Simulation summary

Experiment gives GaSb (F-43m) a formation enthalpy of -41.84 kJ/mol (298 K). When wurtzite GaSb in No. 186 is calculated with PBE, the formation energy is -0.15 eV/atom.
When B2NSb in P-6m2 is calculated with LDA, the formation energy is 1.53 eV/atom.
In the lab, PtFe (P4/mmm) shows a formation enthalpy of -45.9 kJ/mol (give or take 0.02). When PtFe in No. 221 is calculated with r2SCAN (remark: not the ground state), the formation energy is -0.18 eV/atom.
When In4TeSeS2 in No. 6 is calculated with LDA (remark: doubtful: it includes the strain energy of another functional's geometry), the formation energy is -0.49 eV/atom.
When ordered Sn0.5Si0.5O2 in No. 20 is calculated with LAK (remark: doubtful: it includes the strain energy of another functional's geometry), the formation energy is -2.30 eV/atom.
When MoP in No. 194 is calculated with SevenNet-l3i5 (machine-learned potential), the formation energy is -0.58 eV/atom.
We ran SCAN on Ru3Ir2NiCu2 in No. 21 (remark: doubtful: it includes the strain energy of another functional's geometry) and found that its formation energy is 0.15 eV/atom.
We ran PBE on ordered Ta0.25Nb0.75P in No. 25 (remark: doubtful: it includes the strain energy of another functional's geometry) and found that its formation energy is -0.77 eV/atom.